First-principles data

* tetragonal intermetallic Cu2AgZn in P4/mmm: AM05 volume 13.2 Å³/atom
* tetragonal intermetallic RuSn2 in I4/mcm, +1% isotropic strain within the (110) plane: PET-OMAD-S (machine-learned potential) volume 19.4 Å³/atom; vs measured: unstrained RuSn2 (I4/mcm): volume 19.37 Å³/atom (diffraction)